Simulation summary

Compound	Space group	System	lab value	Theory	Remark	Result
rutile TiO₂	P4₂/mnm, No. 136	-	volume 10.39 Å³/atom (diffraction)	r²SCAN	-	volume 10.4 Å³ per atom
PbSi₃Ge₄	Cm, No. 8	-	-	r²SCAN	-	mean distance from the Pb site to its 4 nearest neighbours 2.629 Å
ZrTi₃O₈	C222, No. 21	+1.5% uniaxial strain along [001]	-	GFN1-xTB (tight binding)	-	volume 10.9 Å³ per atom
Sn₄S₄SeTe₃	Pm, No. 6	-	-	r2SCAN+D3(BJ)	-	formation energy -0.18 eV per atom
HfMoZrNbO8	P2	-	-	GGA-PBEsol	-	net magnetic moment 0.24 μB per atom
MnNiP₂S₆	C2, No. 5	-	-	TASK	-	computed band gap 1.08 eV
SnSi2O6	C222	+1.5% biaxial strain in the (100) plane	-	rigid-ion Morse (force field)	-	energy relative to the unstrained cell 3.612 meV/atom; mean in-plane stress, positive in tension 2.307 GPa
Ti₂Ta₂NbIr₅	P4/mmm, No. 123	-	-	GGA-PBE	-	density of states within about 0.2 eV of the Fermi level 0.783 states/eV per atom
ScRuZn2	Fm-3m	-	-	GGA-PBE	-	density of states within about 0.2 eV of the Fermi level 1.089 states/eV per atom; mean Fermi velocity 3.304 10⁵ m/s
CuInP2Se6	P-31c	+1.5% biaxial strain in the (0001) plane	-	r2SCAN0	doubtful: the step to a band edge, which was taken from another method's bands, may not hold here	computed band gap 2.00 eV
Ta2W2Se5Te3	P3m1	+4.5% biaxial strain in the (0001) plane	-	rev-vdW-DF2	-	volume 24.7 Å³ per atom
In4Se3S	P-6m2	-	-	PBE0@PBE	-	computed band gap 1.65 eV
B₄PAsSb₂	P3m1, No. 156	-	-	r²SCAN	-	volume 15.4 Å³ per atom
HfZrMo₂Si₂	Pmc2₁, No. 26	-0.8% biaxial strain in the (001) plane	-	LDA	-	density of states within about 0.4 eV of the Fermi level 0.473 states/eV per atom
NaCa₂LaTi₄O₁₂	P4̄2m, No. 111	-	-	PBE0	-	computed smallest direct gap 4.089 eV
SnSi2C3	I-4m2	-2.4% biaxial strain in the (001) plane	-	SCAN	-	computed band gap 1.17 eV